| compound | space group | case | experimental value | theory | volume [Å³ per atom] |
|---|---|---|---|---|---|
| Al2NP | No. 115 | +2.4% biaxial strain in the (110) plane | - | PBEsol | 15.2 |
| FeO | No. 119 | - | FeO (R-3m): volume = 10.07 Å³/atom (8 K, diffraction) | LDA | 10.2 |
| Co6ZrHfB | No. 99 | -3.6% biaxial strain in the (100) plane | - | PBE | 11.6 |
| ZnMgF4 | No. 113 | - | - | PET-OMat-S (machine-learned potential) | 11.8 |
| SnZn4SiO8 | No. 216 | - | - | PBE | 11.1 |
| Sn3MoSe8 | No. 164 | - | - | rev-vdW-DF2 | 25.5 |
| CaLiN | No. 62 | -2% biaxial strain in the (001) plane | - | PET-OMat-S (machine-learned potential) | 14.0 |
| Co6TiGe3Si3 | No. 156 | - | - | PBE | 12.4 |
| Li3VO4 | Pmn21 | - | volume = 10.65 Å³/atom (diffraction) | PET-MAD-S 1.6 (machine-learned potential) | 10.5 |
| TaPtS4 | P2/m | - | - | LDA | 18.6 |
| Ti7NiSi8 | Pm | - | - | SevenNet-l3i5 (machine-learned potential) | 14.6 |
| AlScLa2O6 | No. 12 | - | - | LDA | 11.6 |
| B4N3As | No. 25 | - | - | PBEsol | 7.5 |
| B4N3P | No. 156 | - | - | GFN1-xTB (tight binding) | 7.3 |
| Ta2TiSi6 | No. 21 | +1.6% uniaxial strain along [100] | - | PET-MAD-S 1.6 (machine-learned potential) | 14.3 |
| Sn2Hf4SiGeO16 | No. 115 | - | - | MACE-MPA-0+D3(BJ) (machine-learned potential) | 12.3 |
| NiPdW2 | No. 47 | - | - | PBE | 14.5 |
| PbCuSe2 | P4/mmm | - | - | LDA | 22.3 |
| CoIrSi4 | No. 166 | at 1.5 GPa | - | PBEsol | 13.7 |
| Al5CuNi3Rh | No. 99 | - | - | SevenNet-0 (machine-learned potential) | 12.6 |
| SiC | C2/c | - | SiC (51-layer polytype, R3m): volume = 10.34 Å³/atom (diffraction) | r2SCAN | 10.3 |
| SnHf3Ge4 | P-43m | - | - | MACE-MPA-0 (machine-learned potential) | 29.0 |
| Mg2Zn5O7 | Cm | -2.4% biaxial strain in the (001) plane | - | SevenNet-0 (machine-learned potential) | 12.1 |
| Nb2ZrPb3O9 | No. 65 | - | - | r2SCAN | 13.7 |